Simulation summary

mBJ gives NaLiTa₂O₆ (R3) a computed smallest direct gap of 4.770 eV.

DFT-PBE gives a two-dimensional crystal of germanium monoselenide (under an in-plane biaxial strain of +0.75%) an energy relative to the unstrained cell of 0.751 meV/atom and a mean in-plane stress, positive in tension of 0.366 N/m.

DFT-HSE06 predicts that CdCoSe₂ (Cm) has a computed band gap of 2.1 eV.

DFT (LDA) gives CoBN₂ (P6̄m2) a volume of 10 Å³/atom.

DFT-HSE06 predicts that 10H-zinc(II) sulfide (relaxed from P63mc) has a computed band gap of 3.4 eV. In the lab, ZnS (phase not stated) shows a band gap of 3.6 eV (300 K).

MEAM (force field) predicts that molybdenum has a volume of 16 Å³/atom. In the lab, Mo (Im-3m) shows a volume of 15.57 Å³/atom (diffraction).

DFT-PBE gives ellisite (Tl₃AsS₃) (under 2 GPa) a volume of 26 Å³/atom. In the lab, Tl3AsS3 (R3m) at ambient pressure shows a volume of 26.41 Å³/atom (diffraction).

SevenNet-0 (machine-learned potential) gives LiAgO (P4̄2m) a lowest optical phonon at the zone centre (negative if imaginary) of 28.27 cm⁻¹.

DFT (LDA) predicts that B2 TiRu (under 4.5 GPa) has a volume of 14 Å³/atom. When TiRu (Pm-3m) at ambient pressure is measured, the volume is 14.42 Å³/atom (diffraction).

PBE+D3 predicts that LiInNF (R3m) has an electron effective mass of 0.22 m_e.

DFT-HSE06 predicts that ordered CdSe₀.₅Te₀.₅ (P3m1) has a computed band gap of 1.1 eV.

DFT-PBEsol gives TiNbRu4IrAl3 (Amm2) a computed band gap of 0.0 eV.

DFT-PBE predicts that Pb₅Hf₄ZrO₁₅ (Cmm2) ((001) biaxial strain, ε = +2%) has an energy relative to the unstrained cell of 7.429 meV/atom and a mean in-plane stress, positive in tension of 3.961 GPa.

EAM (force field) predicts that Co₂CuAl (P6̄m2) (remark: without LO-TO splitting) has a highest zone-center phonon of 307 cm-1.

DFT-PBEsol gives TiTaGe₂ (R3̄m) a formation energy of -0.3 eV/atom.

DFT-PBEsol gives silver(I) sulfide (Cmcm) ((001) biaxial strain, ε = -1%) an energy relative to the unstrained cell of 1.362 meV/atom and a mean in-plane stress, positive in tension of -1.126 GPa.

PBE+D3(BJ) predicts that ordered W₀.₅Mo₀.₅Se₂ (P6̄m2) ((0001) biaxial strain, ε = -1%) (remark: without LO-TO splitting) has a highest zone-center phonon of 351 cm-1.

TPSS predicts that Ag₂BaMgP₂O₈ (P3̄m1) (remark: doubtful: it includes the strain energy of another functional's geometry) has a formation energy of -2.1 eV/atom.

DFT (LDA) gives Hf₂SnPtS₈ (P2/m) (uniaxial strain ∥ [100]: -2.4%) a computed smallest direct gap of 0.615 eV.

DFT-PBEsol predicts that MgHf₂O₅ (Cmcm) ((010) biaxial strain, ε = +0.5%) has a volume of 13 Å³/atom.

SevenNet-0 (machine-learned potential) predicts that HgZn₇S₆Te₂ (P3m1) (remark: without LO-TO splitting) has a highest zone-center phonon of 296 cm-1.

DFT-PBE gives Pb2Pd3Ge (R-3m) a computed band gap of 0.0 eV.

DFT-PBE predicts that rutile GeO2 (P42/mnm) (+6.75% shear strain between [100] and [001]) has a mean distance to the nearest neighbour of 1.866 Å, a shortest distance from Ge to its first shell of neighbours of 1.866 Å and a longest distance from Ge to its first shell of neighbours of 1.948 Å.

PET-OMat-S (machine-learned potential) gives hafnon (hafnium orthosilicate) (+3.38% shear deformation between [100] and [001]) a lowest optical phonon at the zone centre (negative if imaginary) of 141.8 cm⁻¹.

SevenNet-0 (machine-learned potential) predicts that In2GaSbAs2 (P3m1) (+1.6% uniaxial strain along [0001]) has an energy relative to the unstrained cell of 1.256 meV/atom and a uniaxial stress, positive in tension of 0.849 GPa.

DFT-PBE predicts that NbTi₃Si₃Ge (Pm) (uniaxial strain ∥ [100]: +2%) has a density of states within about 0.2 eV of the Fermi level of 0.599 states/eV per atom.

PET-OMat-S+D3(BJ) (machine-learned potential) gives corundum-type indium sesquioxide ((0001) biaxial strain, ε = -2%) an energy relative to the unstrained cell of 9.591 meV/atom and a mean in-plane stress, positive in tension of -5.955 GPa.

HSE06@PBE predicts that Ge₂Sb₂Se₂Te₃ (Cm) has a computed smallest direct gap of 0.504 eV.

MS2 predicts that rock-salt titanium monocarbide (under 2 GPa) has a computed band gap of 0.0 eV.

PET-OMat-S+D3(BJ) (machine-learned potential) gives InB₅N₆ (P6̄2m) an elastic constant C44 of 12.00 GPa and a Poisson's ratio (Hill average) of 0.267.

DFT-PBE gives Sc₃InO₆ (R3) (uniaxial strain ∥ [0001]: -1.2%) a volume of 12 Å³/atom.

DFT (LDA) predicts that Al₄B₂N₃P₃ (P3m1) (remark: doubtful: it includes the strain energy of another functional's geometry) has a formation energy of -0.6 eV/atom.